In3 Te4 [R-3m, rhombohedral]; optB88-vdW; volume: 31.8 Å3/atom
beta-TaON; r²SCAN; volume: 10.7 Å3/atom [measured: volume 10.66 Å³/atom (diffraction)]